## Br6GeScTl [P312]
r²SCAN results
hole effective mass mh* harmonically averaged over directions: 2.435 m_0

## Ca7Be [P-6m2]
mBEEF results
density of states within about 0.4 eV of the Fermi energy: 1.103 states/eV per atom

## BaMgIn2 [Fm-3m], on the lattice of CaMgIn2
HSE results
calculated energy band gap: 0.00 eV

## In2Ni [Fm-3m]
r²SCAN results
V/N: 19.5 Å³/atom

## AlN6W5 [P3m1]
PET-OMat-S (machine-learned potential) results
remark: without LO-TO splitting
maximum zone-center phonon frequency (no LO-TO splitting): 893 cm^-1

## Cu5Ti [Cmmm]
vdW-DF-C09 results
remark: doubtful: it includes the strain energy of another functional's geometry
E_form: 0.01 eV/atom

## FH2K2Rb [I4/mmm]
rSCAN results
V/N: 22.1 Å³/atom

## rock-salt KBr [Fm-3m]
r²SCAN results
incompressibility: 16 GPa
experimental value: bulk modulus 15.4 GPa (adiabatic)

## ZnCd2Al2S6 [P1]
GGA-PBEsol results
remark: without LO-TO splitting
maximum zone-center phonon frequency (no LO-TO splitting): 430 cm^-1

## Y3InN [Pm-3m]
PET-OMat-S (machine-learned potential) results
incompressibility: 86 GPa

## As5B2Ga3 [R3m]
GGA-PBEsol results
remark: without LO-TO splitting
maximum zone-center phonon frequency (no LO-TO splitting): 642 cm^-1

## As2O3 [Pnma]
r2SCAN+D3(BJ) results
V/N: 14.0 Å³/atom
experimental value: As2O3 (P21/c): volume 15.41 Å³/atom (diffraction)